DFT results

Within PBEsol, Nb5Mn3 intermetallic (#123) is found to have a calculated energy band gap of 0.00 eV.
Ni2In-type SnMn2 (FM) was studied in r²SCAN, where its volume equals 16.7 A^3/atom. As measured, SnMn2 (P63/mmc) has a volume of 15.23 Å³/atom (diffraction).
Within AM05, Ag2SbOF5 (#44) is found to have a volume of 19.7 A^3/atom.
ZnNi5 (R32) was studied in PET-OMat-S (machine-learned potential), where its incompressibility equals 182 GPa.